Simulation summary

According to PBEsol, Pt2GeSi (P21/m) (biaxially strained by -0.5% in the (001) plane) has a lattice constant a of 5.624 Å, a lattice constant b of 3.618 Å, a lattice constant c of 6.067 Å, a density of 13.21 g/cm³, a mean distance to the nearest neighbour of 2.437 Å and a shortest distance from Pt to its first shell of neighbours of 2.402 Å. According to optB86b-vdW, Co8Sb3As (P4mm) (no spin) (remark: doubtful) has a density of states within about 0.4 eV of the Fermi level of 1.482 states/eV per atom. At the PBEsol level, ZnSiN2 (P3m1) shows a calculated band gap of 0.60 eV. At the PBEsol level, HfVN2 (P4/mmm) (↑↓↑↓ spin stacking of (100) planes) shows a density of states within about 0.4 eV of the Fermi level of 0.565 states/eV per atom and an energy relative to the ferromagnetic start of -35.37 meV per V atom. According to PET-OMAD-S (machine-learned potential), K4PBr (R-3m) (lattice fixed to that of K4PCl) has a bulk modulus of 12 GPa. According to PBE0@PBE, Y2InN3 (C2/m) has a calculated band gap of 3.32 eV. At the PET-MAD-S 1.6+D3(BJ) (machine-learned potential) level, CuAu-ordered InGaP2 shows an elastic constant C44 of 52.76 GPa, a Poisson's ratio (Hill average) of 0.273, a Vickers hardness (empirical estimate) of 5.990 GPa, a longitudinal speed of sound in a polycrystal of 5.291 km/s, a transverse speed of sound in a polycrystal of 2.956 km/s and an elastic Debye temperature of 346.8 K. At the EAM (force field) level, Pt2Cu3Al5 (P4/mmm) (ε_biax = +1.5% in the (001) plane, all other strains zero) (remark: doubtful: it relaxed to a cell whose proportions differ from the given one's by over 8%) shows an energy relative to the unstrained cell of 4.244 meV/atom and a mean in-plane stress, positive in tension of 2.962 GPa. At the PBE level, Na3LiFe4S8 (P1) (remark: doubtful) shows a hole mass (harmonic mean over directions) of 1.789 m_e. According to PBE, AlN has an elastic constant C33 of 355.3 GPa and an elastic constant C44 of 112.2 GPa. In the lab, it shows a C33 of 395 GPa (hexagonal, single crystal, 298 K) and a C44 of 120 GPa (wurtzite, 300 K). At the SevenNet-0 (machine-learned potential) level, ScLuAl2O6 (P4/mmm) shows a lowest optical phonon at the zone centre (negative if imaginary) of -330.0 cm⁻¹. At the MACE-MPA-0 (machine-learned potential) level, SnSiO4 (C2) shows an energy of formation of -2.21 eV per atom. At the PET-MAD-S 1.6 (machine-learned potential) level, vacancy-ordered double perovskite Cs2SnCl6 (biaxially strained by +1.5% in the (001) plane) shows a volume of 32.3 Å³ per atom. Experimentally, unstrained Cs2SnCl6 (Fm-3m) has a volume of 30.78 Å³/atom (diffraction). At the PBE+D3(BJ) level, TiSSe (P3m1) (lattice fixed to that of SnSSe) shows a calculated band gap of 0.20 eV. According to rev-vdW-DF2, CdI2-type PtSe2 ([1-100], [0001] shear strain component = +0.75%) (remark: without LO-TO splitting) has a top optical phonon of 220 cm⁻¹. According to rev-vdW-DF2, Pb2CuMgO4 (P4/mmm) (remark: doubtful: it includes the strain energy of another functional's geometry) has an energy of formation of -1.12 eV per atom.